Computed values

NiTi in P21/m, (010) surface, 7.9 Å film by PBEsol → work function 4.33 eV
Zr2Si in I4/mcm, (101) surface, 4.1 Å film by RPBE → work function 3.30 eV
BaFe₂PAs in I4mm, tetragonal, (100) surface plane, film thickness 5.7 Å by revPBE (remark: doubtful) → work function 3.53 eV
Pt₃Au intermetallic in C2/c, monoclinic, (001) surface plane, film thickness 6.9 Å by PBEsol → work function 5.85 eV
TiPdSi₂ (titanium palladium silicide) in Pmc2₁, orthorhombic, (010) surface plane, film thickness 9.5 Å by r²SCAN → work function 4.70 eV
ThCoSi3 in I4mm, (100) surface, 10.3 Å film by r2SCAN+rVV10 → work function 4.06 eV
Mn2IrAu in P4/mmm, (110) surface, 7.9 Å film by PBE (remark: not the ground state) → work function 4.30 eV
orthorhombic copper germanium selenide in Imm2, orthorhombic, (100) surface plane, film thickness 6.0 Å by r²SCAN → work function 5.26 eV
AuCuGe₂ (gold copper germanide) in P-3m1, trigonal, (10-10) surface plane, film thickness 13.7 Å by PBE → work function 4.55 eV
rock-salt InN in Fm-3m, (001) surface, 18.6 Å film by PBEsol → work function 4.32 eV
PtNi3, (111) film, about 8 Å thick, with Fe for the outermost Pt by PBE → work function 5.01 eV
vanadium disulfide in P-3m1, trigonal, 2D slab, 4 layers thick by PBE → work function 5.51 eV
ZrGa₃ intermetallic, slab model of the (100) surface, thickness ≈ 10 Å by PBEsol → work function 4.26 eV
HfTi4N5 in Immm, (001) surface, 22.7 Å film by r2SCAN+rVV10 → work function 3.00 eV
TiAlO₃ (titanium aluminum oxide) in R3c, rhombohedral, (11-20) surface plane, film thickness 5.0 Å by PBEsol → work function 3.66 eV
WTe2, I substituting for Te in a sheet, under +2% of biaxial strain in its plane, 12.5% I by PBE (remark: doubtful) → work function 3.54 eV
MoReS4 in Pm, sheet, 1 layer by PBE+D3(BJ) → work function 4.51 eV
MgCdZn₂O₄ (magnesium cadmium zinc oxide) in Amm2, orthorhombic, (010) surface plane, film thickness 4.0 Å by PW91 → work function 5.65 eV
nickel, slab model of the (111) surface, thickness ≈ 12 Å by PBE → work function 5.03 eV
AgAl₃ intermetallic, slab model of the (010) surface, roughly 12 Å in thickness, a {110} face of the cubic parent, outermost silver substituted with nickel by PBE → work function 4.19 eV
AuCdSn₈ intermetallic in C222, orthorhombic, (010) surface plane, film thickness 5.9 Å by LDA → work function 4.02 eV
CoCuAl intermetallic in I4mm, tetragonal, (110) surface plane, film thickness 10.0 Å by PBEsol → work function 4.81 eV
Si₃CGe₂ in I-4m2, tetragonal, (100) surface plane, film thickness 5.4 Å by PBEsol → work function 4.98 eV
NbMn intermetallic, slab model of the (010) surface, roughly 11 Å in thickness, a {110} face of the cubic parent, outermost manganese substituted with iron by PBEsol → work function 4.32 eV
LuNi₄As₂ (lutetium nickel arsenide) in P4₂/mnm, tetragonal, (001) surface plane, film thickness 5.6 Å by PBEsol → work function 4.35 eV
Ti2CN in R-3m, (11-20) surface, 4.5 Å film by r²SCAN → work function 3.85 eV
fluorite-type cobalt disilicide, (111) surface plane, film thickness 15.5 Å by PBEsol → work function 5.15 eV; vs observed: CoSi2 (Fm-3m): work function = 4.77 eV (photoemission in ultrahigh vacuum)
AuCuSb₂ (gold copper antimonide), slab model of the (10-10) surface, t ≈ 11 Å, outermost Sb atoms replaced with In by PBE+D3 → work function 4.01 eV
1T-titanium diselenide in P-3m1, trigonal, 2D slab, 2 layers thick by r2SCAN+rVV10 → work function 5.49 eV
Si₃C in P3m1, trigonal, (11-20) surface plane, film thickness 5.1 Å by r2SCAN+D4 → work function 5.33 eV
Zn₃SiSe in P3m1, trigonal, 2D slab, 3 layers thick by LDA (remark: doubtful) → work function 4.84 eV
Nb₂WMoS₈ (niobium tungsten molybdenum sulfide) in Cm, monoclinic, 2D slab, 1L nanosheet by PBE+D3(BJ) → work function 5.92 eV